Simulation summary

Calculations on cubic GaAs with GW (G₀W₀@PBE) yield a calculated bandgap energy of 0.59 eV. Measurements on it find a band gap of 1.43 eV (zincblende). Calculations on ordered Hf₁.₅Ti₁.₅N₂ [R32] (4 GPa) with PET-OMat-S (machine-learned potential) yield a cell volume per atom of 12.4 A^3/atom. With r²SCAN, we obtain for PbTiS₃ [Pm3̄m] a calculated density of 5.409 g/cm³, an avg. NN distance r_NN of 2.577 Å, a lattice parameter a of 4.760 Å and an average Ti-site bond length (6 nearest neighbors) of 2.380 Å. Measurements on PbTiS3 (tetragonal) find a density of 5.6 g/cm³ (experimental density). Calculations on Hf₂ZrSSe₅ [P3m1] (-0.8% (0001) biaxial strain) with PBE+D3(BJ) yield a wavenumber of the lowest-lying optical phonon at the Brillouin zone centre (negative if imaginary) of 20.56 cm-1. Calculations on ordered In₀.₅Al₀.₅P₀.₅Sb₀.₅ [P4̄m2] with WC (remark: without LO-TO splitting) yield a top zone-centre optical mode of 376 cm-1. With PBEsol, we obtain for ordered Pd₂Ge₀.₂₅Si₀.₇₅ [Imm2] (4 GPa) a calculated bandgap energy of 0.00 eV. Calculations on ordered Mg₀.₅Zn₀.₅O [Pmn2₁] with PBE+D3(BJ) yield a calculated lowest direct bandgap of 1.906 eV. In the lab, Mg0.5Zn0.5O (alloy, P63mc) shows a band gap of 4.5 eV (film). With GW (G₀W₀@PBEsol), we obtain for TiO₂ (anatase) (uniaxial [110] strain of +0.5%) a calculated lowest direct bandgap of 3.937 eV. Experimentally, unstrained TiO2 (anatase, I41/amd) has a smallest direct gap of 3.5 eV.